With MACE-MPA-0 (machine-learned potential), we obtain for RuWN2 (space group No. 123) a second-order elastic constant C11 of 203.5 GPa, a second-order elastic constant C12 of 379.8 GPa, a second-order elastic constant C13 of 283.1 GPa, a second-order elastic constant C33 of 658.4 GPa and a second-order elastic constant C44 of -34.61 GPa.

Calculations on germanium(IV) selenide (GeSe2) (space group No. 43) with DFT-PBE yield a calculated band gap of 1.46 eV. In experiments on GeSe2 (P21/c), the band gap is 2.74 eV (at an unstated temperature).